DFT results

pyrite FeS2 (Pa-3) by vdW-DF-cx → longitudinal velocity of sound 8.46 km/s, transverse speed of sound 5.33 km/s, T_D 742 K [expt.: longitudinal speed of sound = 8.1 km/s (pyrite, isotropic polycrystalline average), transverse speed of sound = 5.18 km/s (pyrite, isotropic polycrystalline average), Debye temperature = 630 K (representative value)]
greenockite (CdS) by LDA → modulus of elasticity in shear (isotropic) 18.3 GPa, E (polycrystalline average) 50.5 GPa, orientation-averaged Poisson's ratio 0.376, C11 93.6 GPa, C12 58.2 GPa, C13 50.6 GPa [expt.: shear modulus = 15 GPa (hexagonal, 293 K, polycrystal average from single-crystal data), Young's modulus = 42 GPa, Poisson's ratio = 0.38 (hexagonal, polycrystal, 293 K), C11 = 85.65 GPa (hexagonal, single crystal, constant electric field), C12 = 58.1 GPa (wurtzite, 300 K), C13 = 51 GPa]
ZrPt (Cmcm) by vdW-DF3-opt2 → mean atomic volume 19.0 A^3/atom [expt.: ZrPt (Pm-3m): volume = 18.13 Å³/atom (diffraction)]
B2BaCuO5 (C2, monoclinic) by r2SCAN+D4 → lattice constant a 6.473 Å, b lattice parameter 9.147 Å, c-axis length 3.981 Å, lattice angle β 96.15 degrees [expt.: a = 6.485, b = 9.165, c = 3.971 Å (on the paper's own axes)]
CdSe4SnTl2 (I-42m, tetragonal) by PBE+D3 → mean atomic volume 27.6 A^3/atom
GeMnO3 (Pbca, orthorhombic) by r2SCAN+U → lattice constant a 5.480 Å, b lattice parameter 19.335 Å, c-axis length 9.270 Å [expt.: a = 5.437, b = 19.245, c = 9.228 Å (diffraction, on the paper's own axes)]
rock-salt AgBr (Fm-3m) by optB88-vdW → E_f -0.34 eV per atom [expt.: formation enthalpy = -100.37 kJ/mol (298 K)]
rock-salt ClLi by RPBE → modulus of elasticity in shear (isotropic) 16.5 GPa, E (polycrystalline average) 41.2 GPa, orientation-averaged Poisson's ratio 0.249, C11 40.3 GPa, C12 20.9 GPa, C13 20.9 GPa [expt.: shear modulus = 20.04 GPa (rock salt, 300 K, Hill average of measured single-crystal constants, ultrasonic pulse), Young's modulus = 47.97 GPa (NaCl structure, polycrystal, 298 K, Voigt-Reuss-Hill average of single-crystal constants, from single-crystal elastic constants), Poisson's ratio = 0.248 (rock salt, 295 K, Hill average of single-crystal constants, ultrasonic pulse), C11 = 49.4 GPa (300 K), C12 = 22.8 GPa (NaCl structure, single crystal, 298 K, adiabatic, ultrasonic)]